Calculated properties

Calculations on the (100) surface of ScTi$_{2}$PtN [I4/mcm] (8.5 Å film) with optB88-vdW yield a theoretical energy band gap of 0.00 eV. Calculations on the (11-20) surface of V4ZnAlC2 [P-6m2] (7.2 Å film) with DFT-HSE06 (remark: doubtful: it includes the strain energy of another functional's geometry) yield an E$_{surf}$ of 2.89 J m⁻². With DFT-HSE06, we obtain for the (110) surface of HfTaMn2 [P4/mmm] (8.7 Å film) an electronic DOS in a window of about ±0.2 eV centered on the Fermi energy of 0.367 states/eV per atom, an electron spin polarization in an energy window around E$_{F}$ of -52.86 % and a largest on-site spin moment of 3.548 μ_B. Calculations on TaPdNiTe3 [P21/m] with PET-OMat-S (machine-learned potential) (remark: doubtful: it includes the strain energy of another functional's geometry) yield a ΔH$_{f}$ of -0.39 eV per atom. With r2SCAN+rVV10, we obtain for the (110) surface of Zr$_{2}$Pt$_{2}$GaBi [I$\bar{4}$2d] (11.2 Å film) an ionization potential of 4.04 eV. With SevenNet-l3i5 (machine-learned potential), we obtain for Pb4SnTe5 [Immm] a Voigt–Reuss–Hill shear modulus of 21.71 GPa, a Hill-averaged Young's modulus of 54.93 GPa, a ν$_{H}$ of 0.265, a longitudinal wave velocity of the polycrystalline aggregate of 3.001 km/s, a v$_{t}$ (polycrystal) of 1.697 km/s and an elastic Debye temperature θ$_{D}$ of 171.9 K. With MACE-MPA-0 (machine-learned potential), we obtain for the point defect Vac$_\text{Zn}^{0}$ (site 1 of 7) in Zn$_{7}$S$_{5}$SeTe [R3m] (42-atom cell, from the pure elements) a defect formation energy of 3.11 eV. With HISS+SOC, we obtain for the (010) surface of Na2PtS2 [Immm] (6.6 Å film) an ionization potential of 5.71 eV. Calculations on the point defect Pt$_\text{i}^{0}$ in Sr$_{4}$PtAg [P4/mmm] (24-atom cell, from the pure elements) with SG4 (remark: doubtful: it includes the strain energy of another functional's geometry) yield a defect formation energy of -1.50 eV. Calculations on a neutral Ag-on-Al antisite in YAuAgAl [F-43m] (32-atom cell, from the pure elements) with DFT-r2SCAN yield a defect formation energy of 0.56 eV. Calculations on Na$_{2}$LiTaS$_{4}$ [P$\bar{4}$2m] with DFT-r2SCAN yield a lattice parameter along the a axis of 6.865 Å and a lattice parameter c of 6.096 Å. With PET-MAD-S 1.6 (machine-learned potential), we obtain for Ca$_{3}$SnSe$_{4}$ [Pm$\bar{3}$m] an incompressibility of 54 GPa. Calculations on a neutral Bi vacancy (4-fold site) in Bi2OS2 [Cmc21] (30-atom cell) with DFT-HSE06 yield a theoretical width of the largest electronic gap close to E$_{F}$ of 2.047 eV and a theoretical HOMO-LUMO gap of 0.000 eV. Experiment gives Bi2OS2 (P4/nmm) an optical gap of 0.99 eV (from a Tauc plot that assumes a direct transition, at an unstated temperature, by diffuse reflectance, on a powder). Calculations on NiAl$_{6}$ [R$\bar{3}$] with MS2 yield an electronic DOS in a window of about ±0.4 eV centered on the Fermi energy of 0.381 states/eV per atom. With r2SCAN+D3(BJ)-ATM, we obtain for the (010) surface of Na$_{2}$ZnPH [P2$_{1}$/m] (9.9 Å film) a conduction band minimum below the vacuum level of 2.11 eV. With DFT-HSE06, we obtain for a neutral Sr vacancy in SrMg2PtGe [I4mm] (25-atom cell) an electronic DOS in a window of about ±0.4 eV centered on the Fermi energy of 0.388 states/eV per atom.